Calculated properties

According to DFT (r2SCAN), LiAg2Ge in Fm-3m has a resistivity ρ at 300 K of 13 micro-ohm cm.
At the r²SCAN+rVV10 and r²SCAN level, InPSeS3 in #1 (remark: signs depend on the cell's orientation) shows a piezoelectric modulus d31 of -7.1 pC/N, a piezoelectric modulus d32 of 5.0 pC/N, a piezoelectric modulus d33 of 3.1 pC/N, a piezoelectric modulus d34 of 4.0 pC/N, a piezoelectric modulus d35 of 0.5 pC/N and a piezoelectric modulus d36 of -15.3 pC/N.
When ThSiO4 (I41/amd) is measured, the formation enthalpy is -2118 kJ/mol (by oxide melt solution calorimetry). At the DFT (r2SCAN) level, thorite (thorium orthosilicate) shows a heat of formation of -3.6 eV/atom.
According to r²SCAN+U and HSE06, MgFeCrO4 in Imma has an optical permittivity ε_opt of 4.16, an ionic permittivity of 7.16, a refractive index (RI) of 2.04, a linear birefringence of 0.016, a sub-bandgap reflectance of 0.117 and an electronic polarisability of 9.09 Å³ per formula unit.
At the DFT (r2SCAN) level, T′-lanthanum cuprate shows a mean vibrational wavenumber of the La sublattice of 146 cm^-1, a mean vibrational wavenumber of the Cu sublattice of 195 cm^-1 and a mean vibrational wavenumber of the O sublattice of 348 cm^-1.
Experiment gives YVO4 (I41/amd) a thermal conductivity of 8.9 W/(m K) (in the basal plane, 295 K, quasi-one-dimensional flash method) and a thermal conductivity of 12.1 W/(m K) (along c, 295 K, quasi-one-dimensional flash method). According to DFT (r2SCAN), zircon-type yttrium orthovanadate (at 300 K) has a lattice thermal conductivity (κl) along [100] of 8.1 W/(m K), a b-axis lattice thermal conductivity of 8.1 W/(m K) and a lattice thermal conductivity along [001] of 12 W/(m K).
At the DFT (r2SCAN) level, thorium oxyselenide in #129 shows a heat of formation of -3.2 eV/atom.
According to r²SCAN+rVV10, NaMgSb in #129 has a single-axis rms displacement u_rms (Na, 298 K) of 0.177 Å, a single-axis rms displacement u_rms (Mg, 298 K) of 0.116 Å and a single-axis rms displacement u_rms (Sb, 298 K) of 0.109 Å.
According to DFT (r2SCAN), YCuS2 in #156 (at 300 K) has an a-axis κph within one 100 nm crystallite of 2.3 W/(m K), a lattice contribution to the thermal conductivity along b within one grain of size 100 nm of 2.3 W/(m K) and a lattice thermal conductivity along the c axis within a single 100 nm grain of 1.5 W/(m K).
At the DFT (r2SCAN) level, AgPdRhO4 in #74 shows an optical permittivity ε_opt of 15.8, an ionic permittivity of 3.74, a refractive index (RI) of 3.98, a linear birefringence of 0.417, a sub-bandgap reflectance of 0.358 and an electronic polarisability of 17.1 Å³ per formula unit.
At the DFT (r2SCAN) level, BaRuO5 in #167 shows a centre of the most intense infrared absorption band of 721 cm^-1, an IIR of the strongest band of 1812 km/mol, a sum of IR intensities of 4235 km/mol and a highest polar LO phonon frequency of 833 cm^-1.
According to r²SCAN+U, ZnNiMnF6 in P-31c (remark: without LO-TO splitting) has a highest optical phonon frequency at Γ of 490 cm^-1.
At the DFT (r2SCAN) level, BaZn2Al2 in #139 shows a mean Ba on-site force constant of 79 N/m, a mean Zn on-site force constant of 66 N/m and a mean Al on-site force constant of 67 N/m.
At the DFT (r2SCAN) level, SrMg(SO4)2 in #148 (at 600 K) shows a phonon frequency below which 50% of the heat is carried for a grain size of 100 nm of 78 cm^-1 and a phonon frequency below which 90% of the heat is carried for a grain size of 100 nm of 324 cm^-1.
At the HSE06+SOC level, holes in AgPS in Pnma shows a maximum power factor per unit relaxation time (PF/τ) at room temperature of 4.3 ×10¹⁰ W/(m K² s), a maximum power factor per unit relaxation time (PF/τ) at 600 K of 12 ×10¹⁰ W/(m K² s) and a maximum power factor per unit relaxation time (PF/τ) at 900 K of 21 ×10¹⁰ W/(m K² s).
According to DFT (r2SCAN), ZnTe6O13 in R-3 has a highest polar LO phonon frequency of 789 cm^-1.
According to DFT (r2SCAN), Ba2RhO3F in #129 (at 300 K) has a median phonon group velocity (heat-carrying modes, κ_max direction) of 2.0 km s⁻¹ and a median lifetime of heat-carrying phonons along the direction of highest thermal conductivity of 5.5 ps.
According to r²SCAN+rVV10, thorium diselenide in #62 (at 300 K) has a heat-carrier mean free path (median) of 17 nm, a median speed of heat-carrying phonons of 1.8 km s⁻¹ and a median τ of heat-carrying phonons of 8.8 ps.
At the r²SCAN+SOC level, Cu2HgGeSe2S2 in #42 (remark: The undoped crystal's own electrons and holes change the coefficient by 10 μV/K or more up to 10¹⁸ per cm³ at 300 K, up to 10¹⁹ at 600 K and up to 10²⁰ at 900 K, and the second set's often at heavier doping and lower temperature too. Those values, of which some even have their sign reversed, hang on the gap, and on giving electrons and holes the same relaxation time. r2SCAN usually makes a gap too narrow. HSE06 gives these bands a gap of 0.81 eV) shows an intrinsic σ/τ along the a axis at room temperature of 0.031 ×10¹⁸ per Ω m s, an intrinsic σ/τ along the a axis at 600 K of 0.55 ×10¹⁸ per Ω m s, an intrinsic σ/τ along the a axis at 900 K of 1.9 ×10¹⁸ per Ω m s, an undoped electrical conductivity over relaxation time along the b axis at room temperature of 0.035 ×10¹⁸ per Ω m s, an undoped electrical conductivity over relaxation time along the b axis at 600 K of 0.60 ×10¹⁸ per Ω m s and an undoped electrical conductivity over relaxation time along the b axis at 900 K of 1.9 ×10¹⁸ per Ω m s.
At the DFT (r2SCAN) level, cadmium metavanadate in #12 (remark: without LO-TO splitting) shows a highest optical phonon frequency at Γ of 984 cm^-1.
According to DFT (r2SCAN), NaSr3Gd(PO4)3F in P-3 has a single-axis rms displacement u_rms (Na, 298 K) of 0.124 Å, a single-axis rms displacement u_rms (Sr, 298 K) of 0.087 Å, a single-axis rms displacement u_rms (Gd, 298 K) of 0.071 Å, a single-axis rms displacement u_rms (P, 298 K) of 0.072 Å, a single-axis rms displacement u_rms (O, 298 K) of 0.101 Å and a single-axis rms displacement u_rms (F, 298 K) of 0.136 Å.
At the DFT (PBEsol) level, MnCo4Ge6 in #121 shows a majority-spin plasma energy of 2.1 eV, a majority-spin density of states at the Fermi level of 0.13 per eV per atom, an e–ph coupling parameter λ_maj of majority-spin electrons of 0.28, a transport e-ph coupling strength of majority-spin electrons of 0.30, an ωp for minority-spin electrons of 1.9 eV and a minority-spin density of states at the Fermi level of 0.28 per eV per atom.
At the DFT (r2SCAN) level, Rb2Ni3S4 in Fmmm shows a single-axis rms displacement u_rms (Rb, 0 K) of 0.054 Å, a single-axis rms displacement u_rms (Ni, 0 K) of 0.045 Å and a single-axis rms displacement u_rms (S, 0 K) of 0.053 Å.
According to r²SCAN+U, CaVO2 in #166 (at 300 K) has a heat-carrier mean free path (median) of 50 nm, a median speed of heat-carrying phonons of 4.0 km s⁻¹ and a median τ of heat-carrying phonons of 11 ps.